First-principles data

| Compound | Space group | Case | observed | Method | Remark | Highest-frequency Γ mode without LO–TO splitting [cm-1] |
|---|---|---|---|---|---|---|
| Fe1 Nb1 O4 | Cmmm | - | Fe1 Nb1 O4 (monoclinic, P2/c): highest zone-centre phonon 818 cm⁻¹ (Ag, highest Raman-active mode, Raman spectroscopy) | PBEsol | not the ground state; without LO-TO splitting | 731 |
| Be1 H1 Sb1 Sr1 | P3m1 | [0001] axis strained uniaxially by +1.5% | - | PBEsol | without LO-TO splitting | 1450 |
| As2 S5 Se1 Sn3 | P1 | - | - | PBEsol | without LO-TO splitting | 344 |
| Co1 Ni1 O2 | R-3m | - | - | HSE06 | without LO-TO splitting | 787 |
| Ag1 Sc2 Si2 | P4/mbm | - | - | PBEsol | without LO-TO splitting | 419 |
| SrMg2Sn2 | I4/mmm | - | - | r²SCAN | without LO-TO splitting | 299 |
| Cd3 Mg1 | Pm-3m | - | - | PET-OMAD-S (machine-learned potential) | without LO-TO splitting | 192 |
| Cl1 Mg1 O1 | C2/m | - | - | rVV10 | without LO-TO splitting | 876 |
| C4 Si2 V1 W1 | P3m1 | same cell size and shape as HfWSi2C4 | - | PBEsol | without LO-TO splitting | 697 |
| Nb2 Ta1 | C2/m | - | - | HSE06 | without LO-TO splitting | 192 |
| Co1 Ru1 Ta1 | P6_3/mmc | external pressure of 3 GPa | - | HSE06 | without LO-TO splitting | 290 |
| Ti4PtPd | P4/mmm | - | - | AM05 | without LO-TO splitting | 327 |
| Hg2 Mg3 Te5 | R3m | - | - | PET-MAD-S 1.6 (machine-learned potential) | without LO-TO splitting | 278 |
| C4 Hf1 Nb1 Ti2 | Pmm2 | - | - | PET-OMAD-S (machine-learned potential) | without LO-TO splitting | 692 |
| Ag2Cu2TiTe4 | I-42m | +0.75% biaxial strain in the (001) plane | - | PBEsol | without LO-TO splitting | 272 |
| Pb2 Se6 Te1 | C2/m | - | - | r2SCAN+rVV10 | without LO-TO splitting | 180 |
| SrV2PdS8 | P-3 | - | - | r²SCAN | without LO-TO splitting | 531 |
| Al3 Mn2 Ru1 | P4/mmm | - | - | MACE-MPA-0 (machine-learned potential) | without LO-TO splitting | 351 |
| Cu1 Ga3 Sb2 Te2 | P-4m2 | - | - | r²SCAN | without LO-TO splitting | 229 |
| Cu1 Nb1 Ru2 | P4/mmm | - | - | PET-OMat-S (machine-learned potential) | without LO-TO splitting | 216 |
| C2 Sc1 Ta1 | R3m | - | - | SevenNet-0 (machine-learned potential) | without LO-TO splitting | 595 |
| Ag1 Al1 S2 | R-3m | [1-100] axis strained uniaxially by -2.4% | - | r²SCAN | without LO-TO splitting | 470 |
| HgZn3S2Te2 | P3m1 | - | - | SevenNet-l3i5 (machine-learned potential) | without LO-TO splitting | 282 |
| γ-Ge3N4 | Fd-3m | [111] axis strained uniaxially by +1.5% | unstrained Ge3N4 (Fd-3m): highest zone-centre phonon 854 cm⁻¹ (polycrystal, Raman) | PBEsol | without LO-TO splitting | 812 |
| C1 Nb2 Si1 | P6_3/mmc | - | - | PBEsol | without LO-TO splitting | 620 |
| Al2 As1 Ga2 P3 | P3m1 | - | - | MACE-MPA-0 (machine-learned potential) | without LO-TO splitting | 410 |
| Ni1 Pt1 | Pm-3m | - | - | PBEsol | without LO-TO splitting | 219 |
| C1 V1 | Cmcm | - | - | PET-OMat-S (machine-learned potential) | without LO-TO splitting | 582 |
| NaCdIrH6 | F-43m | - | - | HISS+SOC | without LO-TO splitting | 2182 |
| O6 Pb1 Ru1 Te1 | P312 | - | - | r²SCAN | without LO-TO splitting | 653 |
| As2 Bi3 La6 Sb1 | C2/m | external pressure of 6 GPa | - | PBEsol | without LO-TO splitting | 170 |
| Ir1 Ti1 | Cmmm | - | - | PBEsol | without LO-TO splitting | 306 |